CsTmZnTe3 (Cmcm): theory against experiment

Volume: calculated: MS2 35.58 Å³/atom; revTPSS 35.72 Å³/atom; PBEsol 34.36 Å³/atom; vdW-DF-cx 34.32 Å³/atom; LDA 32.65 Å³/atom; rVV10 35.95 Å³/atom; PBE0 36.46 Å³/atom; r2SCAN 36.19 Å³/atom; AM05 35.55 Å³/atom; B3LYP 38.99 Å³/atom; r2SCAN+D4 35.49 Å³/atom; SCAN 35.76 Å³/atom; r2SCAN+D3 35.03 Å³/atom; HSE06 36.54 Å³/atom | lab: 34.86 Å³/atom (153 K, diffraction)
Density: calculated: r2SCAN+rVV10 5.95 g/cm³; PBE 5.61 g/cm³; r2SCAN 5.73 g/cm³ | lab: 5.955 g/cm³ (orthorhombic, 153 K, calculated from X-ray cell)